Calculated properties

With rev-vdW-DF2, we obtain for CSi [P3m1] a ΔEf of 0.51 eV per atom. Measurements on CSi (β, cubic, F-43m) find a formation enthalpy of -65.3 kJ/mol, or -0.338 eV/atom (298 K).
Calculations on Ti5C2N3 [R-3m] with DFT-PBE (remark: doubtful: it includes the strain energy of another functional's geometry) yield a ΔEf of -1.42 eV per atom.
With PBE+D3(BJ), we obtain for HfNbSn2Se8 [Cm] a ΔEf of -0.66 eV per atom.
With DFT-PBE, we obtain for h-O₃W [P6/mmm] a ΔEf of -2.13 eV per atom. When O3W (monoclinic, P21/c) is measured, the formation enthalpy is -842.7 kJ/mol (298 K).
With r²SCAN+rVV10, we obtain for ClIIn₂ [Amm2] a ΔEf of -0.83 eV per atom.
With MS2, we obtain for Cl₂FNa₃ [I4/mmm] a ΔEf of -2.11 eV per atom.
With PET-MAD-S 1.6 (machine-learned potential), we obtain for As₂MoP₂W [Cm] a ΔEf of -0.29 eV per atom.
Calculations on HfO₄Ti [Pc] with DFT-PBE (remark: doubtful: it includes the strain energy of another functional's geometry) yield a ΔEf of -3.43 eV per atom. Experiment gives HfO4Ti (orthorhombic alpha-PbO2 type, disordered, Pbcn) a formation enthalpy of -2034 kJ/mol (powder, 298 K, oxide-melt solution calorimetry with tabulated oxide enthalpies).
With RPBE, we obtain for Cr₂N₂NbTa [P4mm] (remark: doubtful: it includes the strain energy of another functional's geometry) a ΔEf of -0.64 eV per atom.
With PET-OMat-S (machine-learned potential), we obtain for BGaInN₄Sc [P2/m] a ΔEf of -0.51 eV per atom.
Calculations on WNbSe2Te2 [P3m1] with DFT (LDA) (remark: doubtful: it includes the strain energy of another functional's geometry) yield a ΔEf of -0.48 eV per atom.
Calculations on AsCaFe₂P [I4mm] with DFT (LDA) (remark: doubtful: it includes the strain energy of another functional's geometry) yield a ΔEf of -0.83 eV per atom.
Calculations on O₄SiSn [Cmmm] with MS2 yield a ΔEf of -2.07 eV per atom.
Calculations on boehmite (AlHO₂) [Cmc2₁] with r²SCAN+D3(BJ) (remark: doubtful: it includes the strain energy of another functional's geometry) yield a ΔEf of -2.57 eV per atom. In the lab, AlHO2 (Cmc21) shows a formation enthalpy of -996.1 kJ/mol (calorimetry).
With DFT-PBE, we obtain for Ca₂In₂O₅ [Ima2] a ΔEf of -2.11 eV per atom.
Calculations on CsTi2P2 [I4/mmm] with PET-OMat-S (machine-learned potential) yield a ΔEf of -0.82 eV per atom.
Calculations on CoCuO₆Sr₂ [P4/mmm] with DFT-PBE (remark: doubtful: it includes the strain energy of another functional's geometry) yield a ΔEf of -1.70 eV per atom.
Calculations on MgSnTe₂ [P4/mmm] with r²SCAN+rVV10 yield a ΔEf of -0.60 eV per atom.
Calculations on L12 Ir₃V with SevenNet-l3i5 (machine-learned potential) yield a ΔEf of -0.46 eV per atom.
Calculations on O₂PbZn [P4mm] with DFT (LDA) (remark: doubtful: it includes the strain energy of another functional's geometry) yield a ΔEf of -1.17 eV per atom.
With r²SCAN+D3(BJ)-ATM+SOC, we obtain for CHf₈Mo₄N₃ [P-3m1] (remark: doubtful: it includes the strain energy of another functional's geometry) a ΔEf of -0.69 eV per atom.
Calculations on Al₂LaO₆Sc [P2₁/c] with SevenNet-0+D3(BJ) (machine-learned potential) yield a ΔEf of -3.21 eV per atom.
With DFT-PBEsol, we obtain for CdGaMg [I-4m2] a ΔEf of 0.15 eV per atom.
Calculations on Bi₂FeLaO₆ [R3] with LAK (remark: doubtful: it includes the strain energy of another functional's geometry) yield a ΔEf of -1.98 eV per atom.
Calculations on NbO₆Pb₂Zr [P4/mmm] with DFT (LDA) (remark: doubtful: it includes the strain energy of another functional's geometry) yield a ΔEf of -2.50 eV per atom.
With DFT-PBEsol, we obtain for Ca2Sn [P63/mmc] a ΔEf of -0.69 eV per atom.
Calculations on Al₂CeO₆Pb [R32] with DFT-PBE yield a ΔEf of -2.64 eV per atom.
With DFT-PBEsol, we obtain for As₃B₆NP₂ [P3m1] a ΔEf of -0.05 eV per atom.
Calculations on Ti3Ir3GeSi2 [P-6] with SevenNet-0 (machine-learned potential) yield a ΔEf of -0.92 eV per atom.
Calculations on Al₂Ge₂LaNa [Pmm2] with DFT (LDA) (remark: doubtful: it includes the strain energy of another functional's geometry) yield a ΔEf of -0.34 eV per atom.
Calculations on wurtzite InN [P6₃mc] with DFT-r2SCAN (remark: doubtful: it includes the strain energy of another functional's geometry) yield a ΔEf of -0.09 eV per atom. When it is measured, the formation enthalpy is -4.2 kcal/mol, or -0.0911 eV/atom (298 K).
Calculations on FeMnNiPt [Pmm2] with DFT (LDA) (remark: doubtful: it includes the strain energy of another functional's geometry) yield a ΔEf of 0.04 eV per atom.